Calculated properties

compound & space group & system & functional & remark & result & observed \\
\hline
monoclinic ClHIK & Pm & Ba_{K}, 1 out of 8 & PBEsol & doubtful: the moment doesn't fit the electron count, so bands are partly filled on this k-mesh & calculated largest energy gap near the Fermi level 3.951 eV; calculated gap between the highest occupied and lowest unoccupied levels 0.000 eV & - \\
delafossite silver indium oxide & R-3m & W_{Ag}, 1 out of 7 & HSE06 & - & calculated largest energy gap near the Fermi level 0.579 eV; calculated gap between the highest occupied and lowest unoccupied levels 0.231 eV; net μ_spin per cell 1 Bohr magnetons; highest spin magnetic moment among all atomic sites 0.756 Bohr magnetons & undoped AgInO2 (α, delafossite, R-3m): band gap = 1.92 eV \\
r-BN & R3m & - & DD-r²SCANH & - & calculated largest energy gap near the Fermi level 6.555 eV; calculated gap between the highest occupied and lowest unoccupied levels 6.555 eV & optical gap = 5.95 eV (3-layer polytype, 8 K, micro-photoluminescence) \\
monoclinic AlB2N3 & Pm & C_{N} (site 4 of 6), 1 out of 36 & M08-HX & doubtful & calculated largest energy gap near the Fermi level 4.373 eV & - \\
K2MgC2O6 & R-3m & - & DSH & - & calculated largest energy gap near the Fermi level 9.392 eV; calculated gap between the highest occupied and lowest unoccupied levels 9.392 eV & - \\
hexagonal As4BrKO6 & P6/mmm & - & DD-RSH-CAM & - & calculated largest energy gap near the Fermi level 5.472 eV; calculated gap between the highest occupied and lowest unoccupied levels 5.472 eV & - \\
cubic potassium hexafluoromanganate(IV) & - & - & GW (G₀W₀@HSE06) & - & calculated largest energy gap near the Fermi level 8.380 eV; calculated gap between the highest occupied and lowest unoccupied levels 8.380 eV & - \\
β-silicon nitride & - & - & HSE06@PBE & - & calculated largest energy gap near the Fermi level 5.807 eV; calculated gap between the highest occupied and lowest unoccupied levels 5.807 eV & Si3N4 (amorphous): band gap = 5.0 eV (298 K) \\
open-framework Si (Si24) & Cmcm & - & HSE06 & - & calculated largest energy gap near the Fermi level 1.047 eV; calculated gap between the highest occupied and lowest unoccupied levels 1.047 eV & band gap = 1.3 eV (orthorhombic o-Si24 (CAS zeolite type), quasidirect, approximate) \\
monoclinic silicon diselenide & P21/c & Sb_{Se} (site 2 of 4), 1 out of 16 & HSE06+D3(BJ) & doubtful & calculated largest energy gap near the Fermi level 1.102 eV & undoped SiSe2 (phase not stated): band gap = 2.4 eV \\
NaAgGa2S4 & I-4 & neutral S-on-Ag antisite, 32-atom cell & HSE12 & doubtful & calculated largest energy gap near the Fermi level 1.929 eV & - \\
orthorhombic LiRb2S4V & Fddd & Sn_{V}, 1 out of 4 & DD-r²SCANH & doubtful: the run may have ended in a false, metastable or unconverged electronic or spin state & calculated largest energy gap near the Fermi level 2.603 eV; net μ_spin per cell 0.000 Bohr magnetons; highest spin magnetic moment among all atomic sites 0.173 Bohr magnetons & - \\
monoclinic GaKSe2 & C2/c & As_{Se}, 1 out of 16 & GW (G₀W₀@r²SCAN) & doubtful & calculated largest energy gap near the Fermi level 1.825 eV & - \\
cubic Ba2InO6Sb & Fm-3m & P_{Sb}, 1 out of 4 & DD-RSH-CAM & - & calculated largest energy gap near the Fermi level 2.967 eV; calculated gap between the highest occupied and lowest unoccupied levels 2.967 eV & - \\
MgHgSn2As4 & I-4 & Ga substituting for Sn (site 1 of 2), 1 in 8 & HSE06 & - & calculated largest energy gap near the Fermi level 0.488 eV; calculated gap between the highest occupied and lowest unoccupied levels 0.000 eV & - \\
orthorhombic BaLaNO & Pmc21 & P_{N}, doped with 25% phosphorus & HISS+SOC & - & calculated largest energy gap near the Fermi level 2.468 eV; calculated gap between the highest occupied and lowest unoccupied levels 2.468 eV & - \\
rhombohedral Sb2Se2Te & R3m & - & HSE06 & - & calculated largest energy gap near the Fermi level 0.625 eV; calculated gap between the highest occupied and lowest unoccupied levels 0.625 eV & - \\
monoclinic AuB24Si7 & Cm & close dopant pair & r²SCAN+D3(BJ) & doubtful: the cell isn't fully relaxed & calculated largest energy gap near the Fermi level 0.616 eV; calculated gap between the highest occupied and lowest unoccupied levels 0.000 eV & - \\
cubic IrLiSbSc & F-43m & Na_{Li}, doped with 6.25% sodium & HSE06 & - & calculated largest energy gap near the Fermi level 1.434 eV; calculated gap between the highest occupied and lowest unoccupied levels 1.434 eV & - \\
trigonal GeSb2Sc2Te7 & P-3m1 & O_{i}^{0}, simulation box of 36 atoms & HSE06 & - & calculated largest energy gap near the Fermi level 0.571 eV; calculated gap between the highest occupied and lowest unoccupied levels 0.571 eV & - \\
monoclinic HfN4O6Ti5 & Cm & P_{N} (site 1 of 4), 1 out of 12 & HSE06 & - & calculated largest energy gap near the Fermi level 2.166 eV; calculated gap between the highest occupied and lowest unoccupied levels 2.166 eV & - \\
trigonal CrRbSe2 & P-3m1 & - & HSE06 & - & calculated largest energy gap near the Fermi level 1.659 eV; calculated gap between the highest occupied and lowest unoccupied levels 1.659 eV; highest spin magnetic moment among all atomic sites 3.247 Bohr magnetons & - \\
monoclinic ordered PbS0.5Se0.5 & Pm & - & HSE06 & - & calculated largest energy gap near the Fermi level 0.819 eV; calculated gap between the highest occupied and lowest unoccupied levels 0.819 eV & PbS0.5Se0.5 (alloy, Fm-3m): band gap = 0.33 eV (300 K) \\
MnBi2Se4 & I41/amd & neutral H interstitial, 28-atom cell & HSE06 & - & calculated largest energy gap near the Fermi level 1.108 eV; calculated gap between the highest occupied and lowest unoccupied levels 1.108 eV; net μ_spin per cell 1 Bohr magnetons; highest spin magnetic moment among all atomic sites 4.426 Bohr magnetons & - \\
monoclinic barium triselenide & Pc & V_{Se}^{0} (site 2 of 3), simulation box of 32 atoms & HSE06 & - & calculated largest energy gap near the Fermi level 1.580 eV; calculated gap between the highest occupied and lowest unoccupied levels 1.580 eV & undoped BaSe3 (P-421m): band gap = 1.6 eV (powder, optical absorption edge) \\
monoclinic C3GeSi2 & Cm & Ge_{C}^{0} (site 1 of 3), simulation box of 54 atoms & HSE06 & - & calculated largest energy gap near the Fermi level 0.988 eV; calculated gap between the highest occupied and lowest unoccupied levels 0.988 eV & - \\
Janus SSeSn & P3m1 & - & HSE06+D3(BJ) & - & calculated largest energy gap near the Fermi level 1.674 eV; calculated gap between the highest occupied and lowest unoccupied levels 1.674 eV & SSeSn (alloy, P-3m1): band gap = 1.59 eV (nanostructure, diffuse reflectance) \\
Sc2AlNbO7 & Cm & - & HSE06 & - & calculated largest energy gap near the Fermi level 5.885 eV; calculated gap between the highest occupied and lowest unoccupied levels 5.885 eV & - \\
BaAl4S7 & Pmn21 & P substituting for S (site 3 of 4), 1 in 14 & HSE06 & - & calculated largest energy gap near the Fermi level 1.772 eV; calculated gap between the highest occupied and lowest unoccupied levels 1.772 eV; net μ_spin per cell 1 Bohr magnetons; highest spin magnetic moment among all atomic sites 0.435 Bohr magnetons & - \\
Ruddlesden-Popper Sr2TiO4 & I4/mmm & Ru substituting for Ti, 1 in 5 & MS0 & - & calculated largest energy gap near the Fermi level 0.978 eV; calculated gap between the highest occupied and lowest unoccupied levels 0.887 eV & undoped Sr2TiO4 (I4/mmm): band gap = 3.25 eV (powder, photoelectrochemical photocurrent spectrum) \\
trigonal Cd4S5TeZn2 & P3m1 & - & DSH & - & calculated largest energy gap near the Fermi level 1.573 eV; calculated gap between the highest occupied and lowest unoccupied levels 1.573 eV & - \\
Pb7Se3Te4 & Cm & - & SOGGA11 & - & calculated largest energy gap near the Fermi level 0.318 eV; calculated gap between the highest occupied and lowest unoccupied levels 0.318 eV & - \\